First-principles data

formula	symmetry	functional	remark	result	observed
AgCrP₂Se₆	C2	r²SCAN+rVV10	the magnetic order is undecided	maximum atomic magnetic moment μ_max 2.91 Bohr magnetons; net magnetization 0.15 T; min(E_non-FM) − EFM 0.0 meV per magnetic atom	-
NpCo₂Ge₂	I4/mmm	DFT-r2SCAN	-	maximum atomic magnetic moment μ_max 3.63 Bohr magnetons; net magnetization 0.00 T; absolute value of the spin polarization at EF 0.00 %; min(E_non-FM) − EFM -87 meV per magnetic atom	-
Cu₃InO₆	Cmmm	r²SCAN+rVV10	-	maximum atomic magnetic moment μ_max 0.92 Bohr magnetons; net magnetization 0.00 T; min(E_non-FM) − EFM -52 meV per magnetic atom	-
Fe₂IrSi	F4̄3m	DFT-r2SCAN	-	maximum atomic magnetic moment μ_max 3.02 Bohr magnetons; net magnetization 1.23 T; absolute value of the spin polarization at EF 2 %; min(E_non-FM) − EFM 173 meV per magnetic atom	-
Ti₇In₃	C2/m	DFT-r2SCAN	-	maximum atomic magnetic moment μ_max 0.97 Bohr magnetons; net magnetization 0.00 T; absolute value of the spin polarization at EF 0.00 %; min(E_non-FM) − EFM -23 meV per magnetic atom	-
Zr₄CoN₂	Cmcm	DFT-r2SCAN	-	maximum atomic magnetic moment μ_max 0.94 Bohr magnetons; net magnetization 0.00 T; absolute value of the spin polarization at EF 0.00 %; min(E_non-FM) − EFM -5 meV per magnetic atom	-
ScCr(BO₃)₂	R3̄	r²SCAN+U	the magnetic order is undecided	maximum atomic magnetic moment μ_max 2.48 Bohr magnetons; net magnetization 0.37 T; min(E_non-FM) − EFM 0.0 meV per magnetic atom	-
Pb₂Mn₃O₈	C2/m	r²SCAN+U+rVV10	-	maximum atomic magnetic moment μ_max 2.63 Bohr magnetons; net magnetization 0.62 T; min(E_non-FM) − EFM 1 meV per magnetic atom	-
MgMnGe	P4/nmm	DFT-r2SCAN	-	maximum atomic magnetic moment μ_max 3.58 Bohr magnetons; net magnetization 0.00 T; absolute value of the spin polarization at EF 0.00 %; min(E_non-FM) − EFM -150 meV per magnetic atom	ordered moment 3.3 μB (powder, for Mn, 2 K, neutron diffraction)
MgCo₄P₁₂O₃₆	P1	DFT-r2SCAN	the magnetic order is undecided	maximum atomic magnetic moment μ_max 2.98 Bohr magnetons; net magnetization 0.27 T; absolute value of the spin polarization at EF 100 %; min(E_non-FM) − EFM 1 meV per magnetic atom	-
CeCo4B	P6/mmm	DFT-r2SCAN	-	maximum atomic magnetic moment μ_max 1.90 Bohr magnetons; net magnetization 0.51 T; absolute value of the spin polarization at EF 58 %	saturation moment per atom 0.298 μB (CeCo4B type)
Fe₅Al	C2/m	DFT-r2SCAN	-	maximum atomic magnetic moment μ_max 2.75 Bohr magnetons; net magnetization 2.03 T; absolute value of the spin polarization at EF 47 %; min(E_non-FM) − EFM 54 meV per magnetic atom	-
NiSi₃₅C₃₆	P3m1	DFT-r2SCAN	the magnetic order is undecided	maximum atomic magnetic moment μ_max 1.07 Bohr magnetons; net magnetization 0.03 T; absolute value of the spin polarization at EF 100 %; min(E_non-FM) − EFM 0.0 meV per magnetic atom	-
ZnNiP₂O₇	P2₁/c	r²SCAN+U	-	maximum atomic magnetic moment μ_max 1.74 Bohr magnetons; net magnetization 0.00 T; min(E_non-FM) − EFM -1 meV per magnetic atom	-
trirutile LiV₂F₆	-	DFT-r2SCAN	-	maximum atomic magnetic moment μ_max 1.91 Bohr magnetons; net magnetization 0.58 T; absolute value of the spin polarization at EF 100 %; min(E_non-FM) − EFM 14 meV per magnetic atom	-
MnSiO₃ clinopyroxene	-	r²SCAN+U	-	maximum atomic magnetic moment μ_max 4.23 Bohr magnetons; net magnetization 0.00 T; min(E_non-FM) − EFM -15 meV per magnetic atom	-
LuTaGe	P4/nmm	DFT-r2SCAN	-	maximum atomic magnetic moment μ_max 0.17 Bohr magnetons; net magnetization 0.12 T; absolute value of the spin polarization at EF 30 %	-
TaCo4Ni15	P4/mmm	DFT-r2SCAN	the magnetic order is undecided	maximum atomic magnetic moment μ_max 2.13 Bohr magnetons; net magnetization 0.00 T; absolute value of the spin polarization at EF 0.00 %; min(E_non-FM) − EFM -2 meV per magnetic atom	-
CeMoF₆	P312	r²SCAN+U	-	maximum atomic magnetic moment μ_max 1.76 Bohr magnetons; net magnetization 0.00 T; min(E_non-FM) − EFM -53 meV per magnetic atom	-
rhodonite (CaMn₄Si₅O₁₅)	-	r²SCAN+U	-	maximum atomic magnetic moment μ_max 4.25 Bohr magnetons; net magnetization 0.00 T; min(E_non-FM) − EFM -4 meV per magnetic atom	-
MgVO2	I41/amd	r²SCAN+U	-	maximum atomic magnetic moment μ_max 2.19 Bohr magnetons; net magnetization 0.00 T; min(E_non-FM) − EFM -228 meV per magnetic atom	-
Sr₇Pa₄WF₄₄	P1	DFT-r2SCAN	the magnetic order is undecided	maximum atomic magnetic moment μ_max 0.57 Bohr magnetons; net magnetization 0.03 T; min(E_non-FM) − EFM 0.0 meV per magnetic atom	-
Ti2Sn	P-62m	r²SCANh	the magnetic order is undecided	maximum atomic magnetic moment μ_max 0.79 Bohr magnetons; net magnetization 0.00 T	-
Yb4Bi3	I-43d	r²SCAN+rVV10	the magnetic order is undecided	maximum atomic magnetic moment μ_max 0.22 Bohr magnetons; net magnetization 0.05 T; absolute value of the spin polarization at EF 94 %; min(E_non-FM) − EFM 0.0 meV per magnetic atom	-
Ti₂Zn₂In	Cmmm	DFT-r2SCAN	the magnetic order is undecided	maximum atomic magnetic moment μ_max 0.47 Bohr magnetons; net magnetization 0.00 T; absolute value of the spin polarization at EF 0.00 %; min(E_non-FM) − EFM -2 meV per magnetic atom	-
AlTi2O5	Cmcm	DFT-r2SCAN	-	maximum atomic magnetic moment μ_max 0.34 Bohr magnetons; net magnetization 0.13 T; min(E_non-FM) − EFM 5 meV per magnetic atom	-
K₃Cr(O₂)₄	I4̄2m	DFT-r2SCAN	the magnetic order is undecided	maximum atomic magnetic moment μ_max 1.05 Bohr magnetons; net magnetization 0.07 T; min(E_non-FM) − EFM 0.0 meV per magnetic atom	-
Nb2OF5	I4/mmm	DFT-r2SCAN	the magnetic order is undecided	maximum atomic magnetic moment μ_max 0.65 Bohr magnetons; net magnetization 0.00 T; absolute value of the spin polarization at EF 0.00 %; min(E_non-FM) − EFM -2 meV per magnetic atom	-
V₃W₂O₁₂	Pbcn	DFT-r2SCAN	-	maximum atomic magnetic moment μ_max 0.52 Bohr magnetons; net magnetization 0.13 T; absolute value of the spin polarization at EF 77 %; min(E_non-FM) − EFM 7 meV per magnetic atom	-
MnFeGa	P6₃/mmc	DFT-r2SCAN	-	maximum atomic magnetic moment μ_max 3.50 Bohr magnetons; net magnetization 1.74 T; absolute value of the spin polarization at EF 70 %; min(E_non-FM) − EFM 29 meV per magnetic atom	-
GdIrSb	Pnma	r²SCAN+rVV10	the magnetic order is undecided	maximum atomic magnetic moment μ_max 7.06 Bohr magnetons; net magnetization 0.00 T; absolute value of the spin polarization at EF 0.00 %; min(E_non-FM) − EFM -6 meV per magnetic atom	-
Ta2CrB6	P6/mmm	r²SCAN+rVV10	-	maximum atomic magnetic moment μ_max 2.37 Bohr magnetons; net magnetization 0.36 T; absolute value of the spin polarization at EF 4 %; min(E_non-FM) − EFM 16 meV per magnetic atom	-